First-principles data

MgCu2SiS4 (I-42m)
functional: r2SCAN+D3(BJ)
calculated band gap: 2.21 eV
measured: MgCu2SiS4 (Pmn21): band gap = 3.2 eV (powder, UV/Vis/NIR diffuse reflectance)

tetragonal AgAu₂Nb (P4/mmm)
functional: DFT (r2SCAN)
lattice constant a: 2.905 Å
lattice constant c: 8.246 Å
density: 14.19 g/cm³
mean distance to the nearest neighbour: 2.888 Å

orthorhombic In₄NAs₃ (Pmm2)
functional: PET-OMat-S (machine-learned potential)
remark: without LO-TO splitting
highest zone-center phonon: 448 cm-1

cubic Zn₂ScHf (Fm3̄m), on the lattice of HfTiZn2
functional: WC
remark: without LO-TO splitting
highest zone-center phonon: 264 cm-1

monoclinic ordered La₂GaSn₁.₅Ge₁.₅ (C2)
functional: BEEF-vdW
density of states within about 0.4 eV of the Fermi level: 0.525 states/eV per atom

rhombohedral CuBa₂Si (R3m)
functional: hybrid DFT (HSE06)
remark: without LO-TO splitting
highest zone-center phonon: 227 cm-1

tetragonal ZnAu₂Ti (P4/mmm)
functional: MACE-MPA-0 (machine-learned potential)
shear modulus (Hill average): 38.92 GPa
Young's modulus (Hill average): 105.4 GPa
elastic constant C11: 137.7 GPa
elastic constant C12: 101.3 GPa
elastic constant C13: 114.4 GPa
elastic constant C33: 171.3 GPa

monoclinic ordered Ba₀.₅Sr₀.₅CO₃ (Pm)
functional: HSE06+BSE
binding energy of the lowest direct exciton: 2.491 eV
refractive index at 589 nm with excitons: 1.739

trigonal Zn₃CdMg₂Te₆ (P3m1)
functional: PET-OMat-S (machine-learned potential)
shear modulus (Hill average): 15.62 GPa
Young's modulus (Hill average): 41.17 GPa
elastic constant C11: 61.19 GPa
elastic constant C12: 26.30 GPa
elastic constant C13: 22.99 GPa
elastic constant C33: 71.89 GPa

high-pressure clinoenstatite (MgSiO3) (C2/c), at 2 GPa
functional: WC
calculated smallest direct gap: 4.981 eV
measured: MgSiO3 (enstatite, Pbca) at ambient pressure: band gap = 8.8 eV (300 K, normal-incidence specular reflectance)

Ba2Y2O5 (C2/m)
functional: EV93
hole mass (harmonic mean over directions): 1.423 m_e

tetragonal ScRbO₂ (I4̄2d)
functional: N12
volume: 18.8 Å³/atom
measured: ScRbO2 (P63/mmc): volume = 14.63 Å³/atom (diffraction)

rhombohedral cadmium metastannate, +1.2% biaxial strain in the (10-10) plane
functional: hybrid DFT (HSE06)
calculated smallest direct gap: 2.765 eV
measured: unstrained CdSnO3 (ilmenite, R-3): band gap = 3.07 eV

rhombohedral InB₄As₂P₃ (R3m)
functional: hybrid DFT (HSE06)
density of states within about 0.2 eV of the Fermi level: 0.120 states/eV per atom

CaS2 (I4/mcm)
functional: AK13
hole mass (harmonic mean over directions): 0.571 m_e

Nb6Mo3W (Amm2)
functional: DFT (r2SCAN)
density of states within about 0.4 eV of the Fermi level: 0.844 states/eV per atom
highest zone-centre vibration of the computed cell: 241.7 cm⁻¹
energy of mixing from Nb3Mo2 and Nb3W2 in the I4/mmm structure: 0.464 meV/atom